First-principles data

GGA-PBEsol gives the Ru$_{2}$CoNi(110) surface [Pmmm] (film thickness 8.4 Å) (remark: doubtful) a net magnetization of 0.31 Bohr magnetons per atom.
vdW-DF-cx predicts that a (001)-cut slab of FeCo$_{3}$ (film thickness ~8 Å, {111}-oriented with respect to the parent cubic axes, Cu in place of the outermost Fe) has a net magnetization of 1.20 Bohr magnetons per atom.
LDA predicts that an ultrathin sheet of CdMnCl$_{4}$ [P2/m] (2-layer slab) has a net magnetization of 0.83 Bohr magnetons per atom.
GGA-PBEsol gives the (100) surface of TiBrCl [P4/nmm] (6.9 Å film) a net magnetization of 0.67 Bohr magnetons per atom.
r²SCAN gives Nb2VSnO8 [Imm2] a net magnetization of 0.23 Bohr magnetons per atom.
r²SCAN predicts that Ti$_{3}$CrCN$_{3}$ [Cm] has a net magnetization of 0.20 Bohr magnetons per atom.
PBE+rVV10L gives Fe4SnSi3 [R3] a net magnetization of 0.51 Bohr magnetons per atom.
PBE+D3(BJ) gives InVSe$_{4}$ [P2/m] a net magnetization of 0.07 Bohr magnetons per atom.
HSE06 predicts that NaCrSe$_{2}$ [R-3m] has a net magnetization of 0.75 Bohr magnetons per atom. Measurements on it find a saturation moment per atom of 0.75 μB (single crystal, in a saturating field, 2 K, SQUID magnetometry).
PW91 gives the CoFe(110) surface [Cmme] (film thickness 9.1 Å) a net magnetization of 2.09 Bohr magnetons per atom.
GGA-PBEsol gives the (100) surface of Fe4Co [C2/m] (17.1 Å film) a net magnetization of 2.36 Bohr magnetons per atom.
LDA gives a sheet of CrPt3Se8 [P2/m] (1 layer) a net magnetization of 0.21 Bohr magnetons per atom.